DFT results

formula & symmetry & method & result & experimental value \\
\hline
hexagonal diamond Si & - & GFN1-xTB (tight binding) & isotropic shear modulus μ (Hill approximation) 44.74 GPa; isotropic Young's modulus in the Voigt–Reuss–Hill (VRH) scheme 113.8 GPa; C$_{11}$ 150.6 GPa; C$_{12}$ 53.54 GPa; C$_{13}$ 41.95 GPa; C$_{33}$ 171.0 GPa & Si (Fd-3m): shear modulus = 64.1 GPa, Young's modulus = 169 GPa (single crystal, bulk crystal) \\
CsCl-type LiAg & Pm-3m & PET-OMAD-S (machine-learned potential) & isotropic shear modulus μ (Hill approximation) 14.49 GPa; isotropic Young's modulus in the Voigt–Reuss–Hill (VRH) scheme 39.50 GPa; maximum phonon frequency at Γ (simulation cell) 394.7 cm^-1; ν$_{VRH}$ 0.363 & - \\
Pd$_{2}$PtNi$_{3}$Ge$_{2}$Si & Pm & PET-OMat-S (machine-learned potential) & isotropic shear modulus μ (Hill approximation) 45.62 GPa; isotropic Young's modulus in the Voigt–Reuss–Hill (VRH) scheme 125.3 GPa; maximum phonon frequency at Γ (simulation cell) 392.1 cm^-1; Pt$_{3}$Ni$_{3}$Ge$_{2}$Si–Pd$_{3}$Ni$_{3}$Ge$_{2}$Si mixing energy (Pm endmembers as reference) -10.79 meV per atom; ν$_{VRH}$ 0.373; longitudinal sound velocity v$_{l}$ (polycrystalline) 4.696 km/s & - \\
TaNb$_{5}$Fe$_{7}$ & R3m & SevenNet-l3i5 (machine-learned potential) & isotropic shear modulus μ (Hill approximation) 64.31 GPa; isotropic Young's modulus in the Voigt–Reuss–Hill (VRH) scheme 173.5 GPa; maximum phonon frequency at Γ (simulation cell) 316.8 cm^-1; Ta$_{6}$Fe$_{7}$–Nb$_{6}$Fe$_{7}$ mixing energy (R$\bar{3}$m endmembers as reference) 1.172 meV per atom; ν$_{VRH}$ 0.349; longitudinal sound velocity v$_{l}$ (polycrystalline) 5.460 km/s & - \\
CsRbZrCl$_{6}$ & F$\bar{4}$3m & PET-OMat-S (machine-learned potential) & isotropic shear modulus μ (Hill approximation) 3.41 GPa; isotropic Young's modulus in the Voigt–Reuss–Hill (VRH) scheme 9.31 GPa; maximum phonon frequency at Γ (simulation cell) 310.4 cm^-1; Rb$_{2}$ZrCl$_{6}$–Cs$_{2}$ZrCl$_{6}$ mixing energy (Fm$\bar{3}$m endmembers as reference) 1.734 meV per atom; ν$_{VRH}$ 0.363; longitudinal sound velocity v$_{l}$ (polycrystalline) 2.338 km/s & - \\
Ag$_{2}$Cu$_{2}$Al & I4mm & PET-OMAD-S (machine-learned potential) & isotropic shear modulus μ (Hill approximation) 29.97 GPa; isotropic Young's modulus in the Voigt–Reuss–Hill (VRH) scheme 83.05 GPa; C$_{11}$ 133.1 GPa; C$_{12}$ 114.6 GPa; C$_{13}$ 117.0 GPa; C$_{33}$ 126.5 GPa & - \\
Pd$_{5}$Pt$_{3}$GeSi$_{7}$ & Pm & PET-MAD-S 1.6 (machine-learned potential) & isotropic shear modulus μ (Hill approximation) 70.31 GPa; isotropic Young's modulus in the Voigt–Reuss–Hill (VRH) scheme 183.3 GPa; maximum phonon frequency at Γ (simulation cell) 383.5 cm^-1; Pt$_{8}$GeSi$_{7}$–Pd$_{8}$GeSi$_{7}$ mixing energy (Pm endmembers as reference) -14.78 meV per atom & - \\
AlN & Fm$\bar{3}$m & MACE-MPA-0 (machine-learned potential) & isotropic shear modulus μ (Hill approximation) 222.4 GPa; isotropic Young's modulus in the Voigt–Reuss–Hill (VRH) scheme 514.0 GPa; C$_{11}$ 445.2 GPa; C$_{12}$ 150.5 GPa; C$_{44}$ 293.2 GPa; ν$_{VRH}$ 0.156 & AlN (P63mc): shear modulus = 130 GPa; AlN (hexagonal, P63mc): Young's modulus = 345 GPa, Poisson's ratio = 0.25 (ceramic) \\
Pd & - & PET-OMat-S (machine-learned potential) & isotropic shear modulus μ (Hill approximation) 36.20 GPa; isotropic Young's modulus in the Voigt–Reuss–Hill (VRH) scheme 101.0 GPa; C$_{11}$ 178.4 GPa; C$_{12}$ 149.6 GPa; C$_{44}$ 65.79 GPa; ν$_{VRH}$ 0.394 & shear modulus = 44.1 GPa (polycrystal, 293 K), Young's modulus = 112 GPa (in tension), C11 = 224 GPa (fcc), C12 = 176 GPa (single crystal, 300 K), C44 = 71.6 GPa (single crystal, 298 K), Poisson's ratio = 0.39 (polycrystal, 295 K) \\
HfTiN & Pmn2$_{1}$ & SevenNet-l3i5 (machine-learned potential) & isotropic shear modulus μ (Hill approximation) 86.35 GPa; isotropic Young's modulus in the Voigt–Reuss–Hill (VRH) scheme 224.5 GPa & - \\
Sn$_{2}$GeSe$_{6}$ & C2/m & MACE-MPA-0+D3(BJ) (machine-learned potential) & isotropic shear modulus μ (Hill approximation) 14.40 GPa; isotropic Young's modulus in the Voigt–Reuss–Hill (VRH) scheme 36.56 GPa; ν$_{VRH}$ 0.270 & - \\
ZnAl2Se4 & I-4 & DFT-LDA & isotropic shear modulus μ (Hill approximation) 28.74 GPa; isotropic Young's modulus in the Voigt–Reuss–Hill (VRH) scheme 71.78 GPa; C$_{11}$ 70.38 GPa; C$_{12}$ 33.79 GPa; C$_{13}$ 36.98 GPa; C$_{33}$ 72.82 GPa & - \\